Formula & Symmetry & System & Theory & Remark & Result & lab value \\
\hline
CrNbN$_2$ & P$\bar{6}$m2, #187 & spins alternating (0001) planes & PBEsol & doubtful & magnetic moment per atom 0.0 μB/atom & - \\
W$_2$Mo$_2$Se$_7$Te & P3m1, #156 & - & GFN1-xTB (tight binding) & doubtful: it relaxed to a cell whose proportions differ from the given one's by over 8% & bulk modulus B 54 GPa & - \\
cubic BaTiO3 & Pm-3m & - & HSE06 & - & theoretical minimum vertical band gap 3.246 eV & band gap = 3.41 eV (thermal gap from high-temperature equilibrium conductivity (above 600 C), conductivity minimum vs PO2) \\
NiSi2 & Fm-3m & - & WC & - & electronic DOS in a window of about ±0.2 eV centered on the Fermi energy 0.299 states/eV per atom; average Fermi velocity 6.684 10⁵ m/s & - \\
Tl$_4$Au$_6$S$_5$ & P31m, #157 & - & PET-OMat-S (machine-learned potential) & - & bulk modulus B 9 GPa & - \\
Ag2PbO2 & C2/c & - & WC & doubtful: it relaxed to a cell whose proportions differ from the given one's by over 8% & heat of formation -0.5 eV atom⁻¹ & - \\
Sr$_2$GaMnO$_5$F & Pmmm, #47 & +3% shear strain between [100] and [001] & r2SCAN & not the ground state; doubtful & electronic DOS in a window of about ±0.2 eV centered on the Fermi energy 0.041 states/eV per atom; spin polarization near the Fermi level -13.52 % & - \\
MnPt & Pm$\bar{3}$m, #221 & - & r2SCAN & not the ground state & atomic volume 15 A^3/atom & MnPt (P4/mmm): volume = 14.66 Å³/atom (diffraction) \\
Mg$_4$Zn$_3$O$_7$ & R3m, #160 & - & MACE-MPA-0 (machine-learned potential) & without LO-TO splitting & highest Γ-point phonon frequency 573 1/cm & - \\
PtNi5 & Pmmm & -3% uniaxial strain along [001] & MEAM (force field) & - & atomic volume 12 A^3/atom & - \\
InGaSe2 & P-6m2 & - & GW (G0W0 from PBE) & - & theoretical E$_g$ 1.1 eV & - \\
GaAlAs$_2$ & P$\bar{3}$m1, #164 & - & PBEsol+D3(BJ) & - & electronic DOS in a window of about ±0.2 eV centered on the Fermi energy 0.373 states/eV per atom; average Fermi velocity 7.136 10⁵ m/s & - \\
GaAl$_3$N$_4$ & P$\bar{4}$m2, #115 & -3.6% biaxial strain in the (110) plane & CHGNet 0.3.0 (machine-learned potential) & - & atomic volume 11 A^3/atom & - \\
In$_2$PAs & P$\bar{4}$m2, #115 & +4.5% shear strain between [001] and [100] & r2SCAN & - & lowest zone-centre optic mode frequency (negative when imaginary) 60.86 1/cm & - \\
SnGeO$_4$ & Cmmm, #65 & +2.4% uniaxial strain along [010] & GW (G0W0 from PBE) & - & theoretical minimum vertical band gap 2.534 eV & - \\
hcp Ir & P63/mmc & - & r2SCAN & - & lowest zone-centre optic mode frequency (negative when imaginary) 122.9 1/cm & - \\